Calculated properties

According to r2SCAN, LiLaMg2Ge2 [P-3m1] has an electrons per atom (filled shells, La 5d) of 2.1, a band centre from the Fermi level (filled shells, La 5d) of -2.45 eV, an electrons per atom (filled shells, La 4f) of 0.2, a band centre from the Fermi level (filled shells, La 4f) of -1.38 eV, an electrons per atom (filled shells, Ge 4s) of 1.5 and a band centre from the Fermi level (filled shells, Ge 4s) of -8.49 eV. At the r2SCAN+rVV10 level, LiGaPaCl6 (lithium gallium protactinium chloride) [P-31c] shows an electron density of states mass of 18 m_e, an effective density of conduction states at 300 K of 1.9e+21 per cm³, a distance to the next conduction band of its spin of 0.00 eV, a distance to the conduction bottom of the other spin of 0.34 eV, a hole density of states mass of 23 m_e and an effective density of valence states at 300 K of 2.8e+21 per cm³. At the HSE06 level, SbSe3Te [P21/m] shows a computed band gap of 0.00 eV. At the r2SCAN level, RbNbV2O8 (rubidium niobium vanadium oxide) [Pnma] shows a nearest neighbours (V–O) of 1.61 Å, a nearest neighbours (Nb–O) of 1.97 Å and a nearest neighbours (Rb–O) of 2.91 Å. Experimentally, C2H4N4 (Cc) has a volume of 10.35 Å³/atom (296 K, diffraction). At the r2SCAN+rVV10 level, C2H4N4 [Cc] shows a volume of 9.3 Å³ per atom. At the r2SCAN+U+rVV10 level, AgCrF6 (silver chromium fluoride) [P-1] shows a shear modulus of 18.7 GPa, a Young's modulus of 48.5 GPa, a Poisson ratio of 0.30, a density of 4.59 g/cm³, a hydrostatic bulk modulus of 38.7 GPa and a universal anisotropy index of 4.9. At the r2SCAN level, I2O6Ra [C2/c] shows a hole mass (at 2° from c) of 1.1 m_e, a hole mass (along b) of 7.0 m_e and a hole mass (at 2° from the normal to the bc plane) of 9.3 m_e. At the r2SCAN level, Mn2Si (manganese silicide) [Immm] (remark: metallic, and in good metals electrons carry most of the heat) shows a bulk over shear modulus of 1.33, a longitudinal sound speed of 5.45 km/s, a transverse sound speed of 3.34 km/s, a mean sound speed of 3.69 km/s, a Debye temperature of 471 K and a minimum lattice thermal conductivity of 1.2 W/(m K). At the r2SCAN level, CK3O8V [Cm] shows an electron density of states mass of 11 m_e, an effective density of conduction states at 300 K of 8.9e+20 per cm³, a distance to the next conduction band of 0.25 eV, a hole mass of 34 m_e, a hole density of states mass of 20 m_e and an effective density of valence states at 300 K of 2.2e+21 per cm³. According to r2SCAN, ScHf2Pd3 [P4/mmm] has a shear modulus of 31.9 GPa, a Young's modulus of 88.0 GPa, a Poisson ratio of 0.38, a density of 11 g/cm³, a hydrostatic bulk modulus of 123 GPa and a universal anisotropy index of 0.70. According to r2SCAN, GeMg2N4Si [Pmn21] has a hole mass (along a) of 0.62 m_e and a hole mass (along c) of 4.3 m_e. At the r2SCAN+U level, CoF2 [P42/mnm] shows a hole mass (in the ab plane) of 8.7 m_e and a hole mass (along c) of 7.7 m_e. At the r2SCAN+U+rVV10 shifted to the HSE06 gap level, KHgMnCl5 (potassium mercury manganese chloride) [C2/c] shows a refractive index at long wavelengths of 1.80, an electronic permittivity of 3.25, a refractive index at 589 nm of 1.86, a birefringence at long wavelengths of 0.070, a birefringence at 589 nm of 0.080 and a Abbe number of 20. At the r2SCAN level, Ba8Nb7O24 (barium niobium oxide) [P3m1] shows a formation energy of -3.14 eV per atom. According to r2SCAN, La2CoSi3 (lanthanum cobalt silicide) [Fmmm] has a bulk modulus of 89 GPa. At the r2SCAN level, Rb3YF6 (rubidium yttrium fluoride) [I4/mmm] shows an electron effective mass of 0.59 electron masses. At the r2SCAN level, CuRhF6 (copper rhodium fluoride) [R-3] shows a magnetic moment of 0.25 μB per atom. At the r2SCAN level, K4B10O15(OH)4 [C2/c] shows a formation energy of -2.35 eV per atom. According to r2SCAN, Sc3MnGa5 intermetallic [Amm2] has a largest spin moment within a sphere of 3.46 μB. At the r2SCAN+rVV10 level, K3LuAs2 (potassium lutetium arsenide) [Ibam] shows an electron density of states mass of 0.34 m_e, an effective density of conduction states at 300 K of 4.9e+18 per cm³, a distance to the next conduction band of 0.82 eV, a hole mass of 1.3 m_e, a hole density of states mass of 2.2 m_e and an effective density of valence states at 300 K of 8e+19 per cm³. According to r2SCAN, CaRhGaGe2 [I-4m2] has a mean Bader basin volume (Ca) of 13.7 Å³, a mean Bader basin volume (Rh) of 20.9 Å³, a mean Bader basin volume (Ga) of 15.3 Å³ and a mean Bader basin volume (Ge) of 20.7 Å³. According to r2SCAN, PtInF6 (platinum indium fluoride) [P-1] has a bulk modulus of 33 GPa. According to r2SCAN, B2NNi2Sr [I4/mmm] has a bulk modulus of 157 GPa. At the HSE06 level, Cl10Cs4ORu2 [Pbca] shows a computed least direct gap of 1.66 eV and a computed band gap with spin-orbit coupling of 1.58 eV.